Calculated properties

When KCoF3 (Pm-3m) is measured, the volume is 13.49 Å³/atom (diffraction). Calculations on perovskite potassium trifluorocobaltate(II) with r²SCAN+D3 yield a volume of 13 Å³ per atom.
Calculations on trirutile-type magnesium ditantalate with DFT (r2SCAN) (remark: of the electrons alone, at long wavelengths) yield a birefringence of 0.0978.
Calculations on CdI2-type magnesium diiodide with BEEF-vdW yield a theoretical least direct gap of 3.73 eV.
Measurements on NiF2 (P42/mnm) find a formation enthalpy of -652 kJ/mol (rutile). With DFT (LDA), we obtain for rutile-type nickelous fluoride a formation energy of -1.8 eV per atom.
In the lab, Nb (Im-3m) shows a longitudinal speed of sound of 4.92 km/s (polycrystal, 293 K), a transverse speed of sound of 2092 m/s (293 K) and a Debye temperature of 265 K (calorimetric, Debye fit near T = 0.3 theta). With r²SCAN+rVV10, we obtain for bcc columbium a longitudinal speed of sound of 4.98 km/s, a transverse speed of sound of 1.73 km/s and a Debye temperature of 214 K.
In experiments on GdB6 (Pm-3m), the volume is 9.93 Å³/atom (diffraction). Calculations on GdB6 (gadolinium hexaboride) (Pm-3m) with r²SCAN+rVV10 yield a volume of 10 Å³ per atom.
Calculations on K2S5Sn2 (C2/c) with RPBE yield a lattice constant a of 11.394 Å, a lattice constant b of 8.334 Å, a lattice constant c of 11.911 Å and a cell angle β of 108.23 degrees.
Calculations on hcp Mg (P63/mmc) with r²SCAN0 (remark: the same as without the splitting, since it has no polar mode) yield a highest phonon at Γ with LO-TO splitting of 267 cm⁻¹.